Calculated properties

cubic EuBa<sub>2</sub>SbO<sub>6</sub> (Fm-3m) by B3LYP → atomic volume 16 A^3/atom [expt.: volume = 15.29 Å³/atom (diffraction)]